DFT results

A (110) slab of tetragonal Ta5Mo4Ni (P4/mmm, #123) (film thickness 9.0 Å) was studied in DFT-r2SCAN, where its density of electronic states g(E) within roughly 0.2 eV on either side of the Fermi level equals 0.758 states/eV per atom.

A neutral O interstitial in HgZn3Se3Te (P3m1) (32-atom cell) was studied in DFT-r2SCAN, where its computed E_LUMO − E_HOMO equals 0.000 eV.

Within DFT-PBEsol, neutral antisite tellurium on the palladium sublattice (12-fold site) in a sheet of Pd5SnTe2 (supercell of 32 atoms) is found to have a workfunction of 4.3 eV.

orthorhombic CrRu5 (Amm2, #38) was studied in MACE-MPA-0 (machine-learned potential), where its VRH shear modulus G equals 175.7 GPa, its VRH-averaged elastic modulus E equals 445.8 GPa, its isotropic Poisson ratio (VRH) equals 0.269, its aggregate compressional wave velocity VP equals 7.005 km/s, its S-wave velocity of the polycrystalline material equals 3.940 km/s and its Debye characteristic temperature from elastic data equals 546.4 K.

In the lab, CuAlSe2 (I-42d) shows a band gap of 2.67 eV (direct). Within DFT-PBEsol, tetragonal CuAlSe2 (P4_2/m, #84) is found to have a computed energy band gap of 2.2 eV.

Cu substituting for Ag (5-fold site) in Ag2S2O7 (P-1) (1 in 8) was studied in RS-DDH+SOC, where its computed largest eigenvalue gap in the neighborhood of the Fermi level equals 4.922 eV and its computed E_LUMO − E_HOMO equals 4.922 eV.

Within DFT-r2SCAN, Rh substituting for Ti in rhombohedral BaTiO3 (R3m) (1 in 7) is found to have a net magnetic moment of the simulation cell (spin only) of 1 μ_B and a maximum local spin moment of 0.543 μ_B.

A neutral gallium-site vacancy in tetragonal YGaAl2 (P4/mmm, #123) (supercell of 32 atoms) was studied in DFT-r2SCAN, where its average outward displacement of the defect's nearest neighbors equals -0.025 Å and its maximum host-atom displacement Δr_max equals 0.040 Å.

A (101) slab of tetragonal Hf2PdH2 (I4/mmm, #139) (film thickness 12.2 Å) was studied in DFT-PBEsol, where its computed energy band gap equals 0.0 eV.

Within DFT-HSE06, a (100) slab of C54 RuAl2 (film thickness 5.9 Å) is found to have a workfunction of 4.4 eV.

Within WC, a (110) film of BAs (about 12 Å thick) (remark: doubtful: the gap is so narrow that the bands may be crossed or inverted) is found to have a computed energy band gap of 0.1 eV.

A (100)-oriented film of Rh6CoPt2 (~11 Å thick, indexed on the ordered crystal's axes, outermost Rh replaced by Ru) was studied in DFT-PBEsol, where its density of electronic states g(E) within roughly 0.2 eV on either side of the Fermi level equals 1.523 states/eV per atom, its spin polarization around the Fermi energy equals 3.50 % and its maximum local spin moment equals 1.776 μ_B.

A substitutional chlorine impurity at the sulfur site (site 1 of 3) in monoclinic PdNb2S6 (C2/m, #12) (sublattice concentration 1/18) was studied in mBEEF (remark: doubtful: it includes the strain energy of another functional's geometry), where its substitutional energy equals -0.4 eV.

Within DFT-PBEsol, tetragonal MgY2ScC (P4/mmm, #123) is found to have a density of electronic states g(E) within roughly 0.4 eV on either side of the Fermi level of 0.923 states/eV per atom.

Within HSE12s, tetragonal TbScGe (I4/mmm, #139) is found to have a computed energy band gap of 0.0 eV.

Within rev-vdW-DF2, neutral antisite titanium on the palladium sublattice in tetragonal TiRh2Pd (P4/mmm, #123) (pure-element reservoirs, 32-atom supercell) (remark: doubtful: it includes the strain energy of another functional's geometry) is found to have an E_f of -0.7 eV.

Within DFT-r2SCAN, the (10-10) surface of CaPd4Ga2Al (R-3m) (3.7 Å film) (remark: doubtful) is found to have a density of electronic states g(E) within roughly 0.2 eV on either side of the Fermi level of 0.358 states/eV per atom.

Mo substituting for Ni in NiSi (Pmmn) (1 in 16) was studied in DFT-r2SCAN, where its lattice parameter a equals 3.194 Å, its lattice constant b equals 3.071 Å, its cell parameter along the c axis equals 4.724 Å, its mean dopant-site bond length (CN = 10) equals 2.562 Å and its atomic volume change ΔΩ/Ω0 equals 2.446 %.

Within MS1, a (0001) slab of trigonal U2N3 (P-3m1, #164) (film thickness 11.3 Å) is found to have a density of electronic states g(E) within roughly 0.2 eV on either side of the Fermi level of 0.822 states/eV per atom, a spin polarization around the Fermi energy of 99.48 % and a maximum local spin moment of 1.586 μ_B.

Within DFT-HSE06, a substitutional scandium impurity at the silver site in rhombohedral AgInSe2 (R-3m, #166) (sublattice concentration 1/7) is found to have a density of electronic states g(E) within roughly 0.4 eV on either side of the Fermi level of 0.141 states/eV per atom.

A (110) slab of tetragonal Sc3ZnAl2 (P4/mmm, #123) (film thickness 7.0 Å) was studied in DFT-r2SCAN (remark: doubtful: the cells may differ in a second way, such as a distortion that only some of them made, so their differences needn't come from the stated change), where its surface energy σ equals 1.4 J m⁻².

Within DFT-PBEsol, a neutral gallium-site vacancy (next to 3 As and 1 Sb) in monoclinic InGa2As2Sb (Cm, #8) (supercell of 36 atoms) is found to have a computed E_LUMO − E_HOMO of 0.000 eV.

Within DFT-PBEsol, tetragonal Hf2Cu2Ga (P4/mbm, #127) is found to have a wavenumber of the lowest-lying optical phonon at the Brillouin zone centre (negative if imaginary) of 69.54 cm-1.

Ti2Cr2CN3 (R-3m) was studied in DFT-HSE06, where its magnetic moment equals 0.6 Bohr magnetons per atom.

tetragonal Co3Ga2 (P4/mmm, #123) was studied in DFT-PBEsol, where its density of electronic states g(E) within roughly 0.2 eV on either side of the Fermi level equals 0.736 states/eV per atom, its spin polarization around the Fermi energy equals -27.61 %, its VRH shear modulus G equals 78.76 GPa, its VRH-averaged elastic modulus E equals 209.2 GPa, its C11 equals 261.8 GPa and its C12 equals 163.2 GPa.

Within r2SCAN+SOC, the (11-20) surface of BaSrZn2Sn2 (P-3m1) (6.9 Å film) is found to have a workfunction of 3.6 eV.

monoclinic Cd4Zn2SeS3Te2 (Cm, #8) was studied in DFT-r2SCAN (remark: doubtful: it includes the strain energy of another functional's geometry), where its formation energy per atom equals -0.6 eV per atom.

Within DFT-r2SCAN, a (100) slab of orthorhombic Sc3SiSe2 (Immm, #71) (film thickness 7.6 Å) is found to have a surface energy σ of 1.3 J m⁻².

In experiments on bulk TiIrGe (Pnma), the band gap is 0 eV (a metal, no gap). Within DFT-HSE06, a (010) slab of orthorhombic TiIrGe (Pnma, #62) (film thickness 5.9 Å) is found to have a computed energy band gap of 0.0 eV.

Within DFT-r2SCAN, orthorhombic TaNb2Mo3 (Cmmm, #65) is found to have a lattice parameter a of 3.221 Å, a lattice constant b of 4.617 Å and a cell parameter along the c axis of 13.45 Å.

tetragonal Nb6Zn2Mg3In (I4mm, #107) was studied in DFT-r2SCAN, where its formation energy per atom equals 0.0 eV per atom.

A (100) slab of monoclinic Cd3Zn3S4Se2 (C2, #5) (film thickness 6.0 Å) was studied in DFT (LDA), where its ionization energy equals 6.0 eV.